Simulation summary

| compound | symmetry | method | result | lab value |
|---|---|---|---|---|
| monoclinic ZnAs2 | - | MS2 | cell parameter a 9.200 Å; b-axis lattice constant 7.652 Å; lattice parameter c 7.970 Å; angle between the a and c axes 102.49 degrees | a = 9.287, b = 7.691, c = 8.01 Å (X-ray diffraction, on the paper's own axes) |
| rock-salt SrS | Fm-3m | HSE06 | atomic volume 27.4 A^3/atom | volume 27.27 Å³/atom (diffraction) |
| γ′-Ni3Al | - | revPBE | elastic tensor component C33 234 GPa; elastic tensor component C44 126 GPa; elastic tensor component C66 126 GPa | C44 125.8 GPa (cubic, single crystal) |
| beta-NaFeO2 | - | PBE | cell parameter a 5.728 Å; b-axis lattice constant 7.074 Å; lattice parameter c 5.458 Å | a = 5.672, b = 7.136, c = 5.377 Å (diffraction, on the paper's own axes) |
| rhombohedral B4C | - | rev-vdW-DF2 | ΔEf -0.04 eV atom⁻¹ | formation enthalpy -73.6 kJ/mol |
| c-ZrO2 | - | revPBE+D3 | atomic volume 11.0 A^3/atom | volume 10.99 Å³/atom (diffraction) |
| cubic ScNi | Pm-3m | vdW-DF3-opt2 | atomic volume 15.4 A^3/atom | volume 15.94 Å³/atom (diffraction) |
| reedmergnerite (NaSi3BO8) | - | optB88-vdW | cell parameter a 6.848 Å; b-axis lattice constant 7.210 Å; lattice parameter c 7.474 Å; lattice angle α 115.65 degrees; angle between the a and c axes 100.66 degrees; unit cell angle ∠(a, b) 106.85 degrees | a = 7.839, b = 12.373, c = 6.807 Å (triclinic feldspar, B ordered in T1o, single crystal, 300 K, C-1 setting, single-crystal X-ray diffraction, on the paper's own axes) |
| tetragonal ZnIn2Te4 | I-4 | HSE06 | ΔEf -0.52 eV atom⁻¹ | - |
| Al | - | PBE0 | elastic tensor component C33 135 GPa; elastic tensor component C44 31.2 GPa; elastic tensor component C66 31.2 GPa | C44 28.3 GPa (fcc, single crystal) |
| Ti2GaN MAX phase | - | r2SCAN | shear modulus (isotropic average) 120 GPa; polycrystalline Young's modulus E 292 GPa; isotropic transverse contraction ratio 0.216; elastic tensor component C11 326 GPa; elastic tensor component C12 81.9 GPa; elastic tensor component C13 106 GPa | - |
| cotunnite (PbCl2) | Pnma | LAK | cell parameter a 7.792 Å; b-axis lattice constant 4.616 Å; lattice parameter c 9.263 Å | a = 7.608, b = 4.525, c = 9.03 Å (diffraction, on the paper's own axes) |